| crystal | symmetry | system | experimental value | method | result |
|---|---|---|---|---|---|
| tetragonal ZrTiMoCo | P4mm | - | - | r²SCAN | magnetic moment 0.14 μB per atom |
| rhombohedral CsBiSSe | R3m | ε_biax = +1.6% in the (0001) plane, all other strains zero | - | LDA | hole mass (harmonic mean over directions) 0.685 m_e; energy relative to the unstrained cell 4.137 meV/atom; mean in-plane stress, positive in tension 1.367 GPa |
| hexagonal TiPt3SiGe | P-6m2 | - | - | r²SCAN | computed band gap 0.00 eV |
| tetragonal Hf2Co2Ag | P4/mbm | - | - | PET-OMat-S (machine-learned potential) | elastic constant C44 59.21 GPa; Poisson's ratio (Hill average) 0.343; longitudinal speed of sound in a polycrystal 4.193 km/s; transverse speed of sound in a polycrystal 2.051 km/s; elastic Debye temperature 271.3 K |
| Ba2MnNiAs2N | P1 | spins 120° spiral | - | optB86b-vdW | density of states within about 0.4 eV of the Fermi level 0.526 states/eV per atom; largest spin moment on one atom 1.393 μB |
| tetragonal bismuth oxyselenide | I4/mmm | under +2.25% shear between [001] and [100] | unstrained Bi2O2Se (body-centred tetragonal, I4/mmm): electron mass = 0.14 m_e (single crystal, in the basal plane, 10 K, ARPES) | PBEsol | electron effective mass 0.16 electron masses |
| chalcopyrite cadmium tin phosphide | - | - | electron mass = 0.036 m_e (chalcopyrite, 300 K) | r²SCAN | electron effective mass 0.07 electron masses |
| trigonal Mg2BeCd3S6 | P3m1 | - | - | r²SCAN | volume 22.7 Å³ per atom |